First-principles data

Task: estimate the DFT-HSE06 result for CoSnPb (space group Ima2).
Answer: average DOS within approximately ±0.4 eV of the Fermi level 0.405 states/eV per atom and ω_max(Γ) of the simulation cell 192.9 1/cm

Task: estimate the DFT (LDA) result for 1T-HfSe₂ (uniaxial strain ε = -1.6% along [112̄0]).
Answer: computed band gap Eg 0.00 eV
Experimentally, unstrained HfSe2 (P-3m1) has a band gap of 1.1 eV.

Q: What does PET-OMAD-S (machine-learned potential) give for CsInBr₂ (space group R3̄m, rhombohedral)?
A: The formation energy from the elements is -1.26 eV atom⁻¹.

Q: What does r2SCAN+SOC give for BaAuGe3 (space group I4mm)?
A: The volume is 22.6 Å^3/atom.